| Crystal | Symmetry | Case | Functional | Remark | Volume [Å³/atom] | experiment |
|---|---|---|---|---|---|---|
| As$_{2}$CrMn | Pmn2$_{1}$, orthorhombic | (100) biaxial strain, ε = +1% | HSEsol | doubtful: it relaxed to a cell whose proportions differ from the given one's by over 8% | 17.3 | - |
| AgAlSe$_{4}$Ti | I$\bar{4}$, tetragonal | - | HSE06 | - | 26.7 | - |
| C$_{26}$H$_{12}$Te$_{8}$ | P$\bar{1}$, triclinic | - | rVV10 | - | 16.0 | - |
| rock-salt NbC | Fm-3m | - | MACE-MPA-0 (machine-learned potential) | - | 11.4 | volume = 11.16 Å³/atom (diffraction) |
| CaGa$_{2}$YZn$_{2}$ | P$\bar{3}$m1, trigonal | - | r2SCAN | - | 20.8 | - |
| Ge$_{4}$SSe$_{3}$ | Pm, monoclinic | -1% strain applied along the [010] axis | r2SCAN+rVV10 | - | 23.1 | - |
| NiPt$_{3}$ | P4/mmm, tetragonal | - | PET-OMat-S (machine-learned potential) | - | 14.4 | - |
| S$_{3}$Zr | Cmcm, orthorhombic | - | rev-vdW-DF2 | - | 21.1 | - |